Ba2BiNbO6 in R-3 by r2SCAN+rVV10 -> volume per atom 15.6 Å³ per atom
Fe₁₅Co in Pm3̄m by r2SCAN -> volume per atom 11.6 Å³ per atom
WC-type VN in P-6m2 by r2SCAN -> volume per atom 8.5 Å³ per atom [experiment: VN (Fm-3m): volume 8.82 Å³/atom (293 K, diffraction)]
alpha-magnesium dichloride by r2SCAN -> volume per atom 23.3 Å³ per atom [experiment: volume 21.88 Å³/atom (diffraction)]
CuVP₂S₆ in P1 by r2SCAN+rVV10 -> volume per atom 19.9 Å³ per atom
Mn₃V₂Si₃O₁₂ garnet by r2SCAN+U -> volume per atom 10.4 Å³ per atom [experiment: volume 10.35 Å³/atom (diffraction)]
KBC₂NH₉ in P2₁/c by HSE06+D3 -> volume per atom 9.5 Å³ per atom [experiment: volume 10.19 Å³/atom (173 K, diffraction)]
NaSr₃SbO₆ in R3̄c by r2SCAN -> volume per atom 14.5 Å³ per atom
NaBaI₃ in P2₁/c by r2SCAN+rVV10 -> volume per atom 44.3 Å³ per atom
CaV3O8 in C2/m by r2SCAN+U -> volume per atom 13.3 Å³ per atom
Sr₂Ca₂As₂O in I4/mmm by r2SCAN+rVV10 -> volume per atom 24.3 Å³ per atom
ScCu₄In in F4̄3m by r2SCAN -> volume per atom 14.4 Å³ per atom
Ta₅Ge₃ in I4/mcm by r2SCAN -> volume per atom 16.5 Å³ per atom
V₅Si₃B in P6₃/mcm by r2SCAN -> volume per atom 11.9 Å³ per atom
Mg₂ZnP₂ in Ibca by r2SCAN -> volume per atom 20.4 Å³ per atom
MgCoAs₂O₇ in C2 by r2SCAN+U -> volume per atom 11.9 Å³ per atom
Ti2Si in P-62m by r2SCAN -> volume per atom 15.7 Å³ per atom
bismuth trioxide (Bi₂O₃) in P4̄2₁c by r2SCAN -> volume per atom 17.4 Å³ per atom [experiment: volume 16.91 Å³/atom (diffraction)]
Cd₅Te₄S in P3m1 by r2SCAN+rVV10 -> volume per atom 32.6 Å³ per atom
AuInSe₂ in R3̄m by r2SCAN -> volume per atom 27.6 Å³ per atom
AgZn₂BO₄ in I4̄2m by r2SCAN -> volume per atom 10.4 Å³ per atom
Rb₂SiAs₂ in Ibam by r2SCAN+rVV10 -> volume per atom 31.7 Å³ per atom
Cu2SiS3 in Cmc21 by r2SCAN+rVV10 -> volume per atom 17.2 Å³ per atom
CsY₃Cu₂Te₆ in C2/m by HSE06 -> volume per atom 33.3 Å³ per atom